DFT results

Co3ZnF8 (space group P2/m), [010] axis strained uniaxially by -1.5% by WC -> largest spin moment on one atom 2.622 μB
NaFeF4 (space group P21/c) by r2SCAN -> largest spin moment on one atom 4.250 μB
RbCr2F7 (space group P2/m) by r2SCAN -> largest spin moment on one atom 2.850 μB
FePtGe2 (space group P2_1) by r2SCAN -> largest spin moment on one atom 2.379 μB
Sr2TiMnO6 (space group Fm-3m), under biaxial strain of +2.4% in the (001) plane by PBE -> largest spin moment on one atom 2.292 μB
LaLuCr2O6 (space group Pmc2_1) by PBE+U -> largest spin moment on one atom 2.880 μB
NaNiInF6 (space group P321) by PBE+U -> largest spin moment on one atom 1.850 μB
ZnMn2Se4 (space group Fd-3m), [001] axis strained uniaxially by +1.5% by PBEsol -> largest spin moment on one atom 3.537 μB, energy relative to the unstrained cell 0.290 meV/atom, uniaxial stress, positive in tension 0.481 GPa
CoO2, nanosheet, uniaxial strain of +3.2% in the sheet plane, transverse to the shortest primitive vector by r2SCAN (remark: doubtful: the cells may be in different spin or electronic states, so their differences needn't come from the stated change) -> largest spin moment on one atom 0.953 μB
Nd2NiO4 (space group I4/mmm), at 9 GPa by HSE06 (remark: not the ground state) -> largest spin moment on one atom 2.882 μB; vs observed: Nd2NiO4 (low-temperature tetragonal (LTT) Ruddlesden-Popper, P42/ncm) at ambient pressure: ordered moment = 3.2 μB (powder, for Nd, 1.5 K, earlier experiment)
AgCrP2Se6, nanosheet, uniaxial strain of +2.4% in the sheet plane, transverse to the shortest primitive vector by HSE06 -> largest spin moment on one atom 3.133 μB
BaAgNi2F7 (space group Imma) by PBE+U -> largest spin moment on one atom 1.840 μB